Simulation summary

crystal & symmetry & system & method & remark & highest phonon wavenumber at q = 0 (without LO–TO splitting) [cm⁻¹] & experimental value \\
\hline
GdV$_2$Ge$_2$ & I4/mmm & - & PET-OMat-S (machine-learned potential) & without LO-TO splitting & 289 & - \\
LiGaTe2 & R3m & - & PBE & without LO-TO splitting & 359 & LiGaTe2 (I-42d): highest zone-centre phonon 340 cm⁻¹ (Raman and infrared spectra) \\
PdTe2 & - & sheet, +1% biaxial strain in its plane & r2SCAN & without LO-TO splitting & 213 & - \\
RbLaZr2O6 & Amm2 & - & MACE-MPA-0 (machine-learned potential) & without LO-TO splitting & 750 & - \\
half-Heusler GdPtBi & - & - & CHGNet 0.3.0 (machine-learned potential) & without LO-TO splitting & 87 & highest zone-centre phonon 140 cm⁻¹ (half-Heusler, single crystal, approximate, infrared-active transverse mode, 10-300 K, infrared reflectivity) \\
rammelsbergite (NiAs$_2$) & Pnnm & uniaxial strain ε = +1.2% along [010] & PBEsol & without LO-TO splitting & 288 & - \\
BAlAsSb & R3m & - & PBEsol & without LO-TO splitting & 601 & - \\
2H delafossite CuInO$_2$ & - & - & PBEsol & without LO-TO splitting & 710 & CuInO2 (3-layer polytype, R-3m): highest zone-centre phonon 678 cm⁻¹ (powder, Raman) \\
Fe$_3$Cu$_5$ & P4mm & - & EAM (force field) & without LO-TO splitting & 277 & - \\
CaSc$_2$SnO$_6$ & R$\bar{3}$ & - & SevenNet-l3i5 (machine-learned potential) & without LO-TO splitting & 649 & - \\
BiTeI & - & 2D form, biaxial in-plane strain ε = +1% & PBEsol & without LO-TO splitting & 152 & - \\
LiNi3Cu3Ga & Amm2 & - & MACE-MPA-0 (machine-learned potential) & without LO-TO splitting & 416 & - \\
IrCo2Ni & P3m1 & - & PET-OMat-S (machine-learned potential) & without LO-TO splitting & 285 & - \\
WMoTe$_4$ & P$\bar{6}$m2 & - & rev-vdW-DF2 & without LO-TO splitting & 282 & - \\
ZrSnSe$_3$Te & - & 2D form, biaxial in-plane strain ε = +1.5% & PET-OMAD-S (machine-learned potential) & without LO-TO splitting & 240 & - \\
LaLuAl2O6 & I-42m & - & CHGNet 0.3.0 (machine-learned potential) & without LO-TO splitting & 738 & - \\
AgNiAsCl & R3m & - & SevenNet-0 (machine-learned potential) & doubtful: it relaxed to a cell whose proportions differ from the given one's by over 8%; without LO-TO splitting & 280 & - \\
In2AsSb & Pmn21 & - & PBEsol & without LO-TO splitting & 210 & - \\
Ga$_2$PN & P$\bar{4}$m2 & - & LDA & without LO-TO splitting & 505 & - \\
ZrZn$_2$Al & P4/mmm & - & PBE & without LO-TO splitting & 307 & - \\
SrZrSb2 & R-3m & - & PBE & without LO-TO splitting & 171 & - \\
CsI & Pm-3m & on the lattice of CsBr & PBE & without LO-TO splitting & 77 & unstrained CsI (Pm-3m): highest zone-centre phonon 63.71 cm⁻¹ (measured phonon dispersion) \\
Mn$_2$Fe$_5$PtB$_4$ & Pm & - & PET-OMat-S (machine-learned potential) & without LO-TO splitting & 541 & - \\
MgHgTe$_2$ & R3m & - & PBEsol & without LO-TO splitting & 243 & - \\
Pt$_2$AgZn & Pmmm & ε$_{biax}$ = -1% in the (100) plane & PBEsol & without LO-TO splitting & 208 & - \\
YPdCd & F$\bar{4}$3m & - & r2SCAN & without LO-TO splitting & 147 & - \\
D022 TaAl$_3$ & - & uniaxial [001] strain of +2%, laterally clamped & EAM (force field) & without LO-TO splitting & 273 & - \\
Cs2CuInI6 & Fm-3m & at 4 GPa & PBE+D3 & without LO-TO splitting & 162 & - \\
ScNbO$_4$ & P$\bar{4}$m2 & - & MACE-MPA-0+D3(BJ) (machine-learned potential) & without LO-TO splitting & 632 & - \\
NaGaS$_2$ & I4/mcm & - & r2SCAN & without LO-TO splitting & 408 & - \\
Bi$_2$Te$_2$S & R$\bar{3}$m & ε$_{biax}$ = +2.4% in the (0001) plane & PBE+D3(BJ) & without LO-TO splitting & 184 & - \\
CdHgZn2Te4 & Cm & - & Stillinger-Weber (force field) & without LO-TO splitting & 263 & - \\